| crystal | symmetry | case | method | volume [Å³/atom] | lab value |
|---|---|---|---|---|---|
| Sc3Bi2 | R-3m | - | r2SCAN meta-GGA | 27 | - |
| VPdNi$_2$Ge$_2$ | P4mm | at 5 GPa | HISS | 13 | - |
| PtAu$_2$ | C2/m | - | EAM (force field) | 17 | - |
| stannic oxide | I$\bar{4}$ | - | MACE-MPA-0+D3(BJ) (machine-learned potential) | 23 | SnO2 (P42/mnm): volume 11.92 Å³/atom (diffraction) |
| ordered Ga$_{0.25}$Al$_{0.75}$As$_{0.5}$P$_{0.25}$Sb$_{0.25}$ | Pm | - | HISS | 23 | - |
| CsRbThPbS$_4$ | P2/m | - | MACE-MPA-0+D3(BJ) (machine-learned potential) | 31 | - |
| Mg4CdZnO6 | C2/m | - | DFT (PBEsol) | 10 | - |
| W2Mo2Al3Pt | Cmm2 | - | DFT (PBEsol) | 15 | - |